Simulation summary

Formula; Space group; System; Method; Remark; Result; lab value
In1 N1 Zr2; P2₁/m; C_{N} center, 1 in 8; r2SCAN; -; "lattice constant a 3.275 Å; lattice constant b 4.634 Å; lattice constant c 9.273 Å; mean distance from the doped site to its 6 nearest neighbours 2.294 Å; change in volume per atom 0.473 %"; -
Ga1 Ge1 In1 Te3; Fmm2; -; r2SCAN; doubtful: the k-mesh, or the interpolation on it, may be too coarse; "lattice constant a 5.943 Å; lattice constant b 5.970 Å"; -
Ge1 Y1 Zn1; P6₃/mmc; -; r2SCAN; -; "lattice constant a 4.188 Å; lattice constant c 15.91 Å"; -
Eu2 Ge1 Se4; P2₁; -; PBEsol; -; "lattice constant a 6.803 Å; lattice constant b 7.016 Å; lattice constant c 8.089 Å"; a = 6.922, b = 7.054, c = 8.367 Å (single crystal, 295 K, single-crystal X-ray diffraction, on the paper's own axes)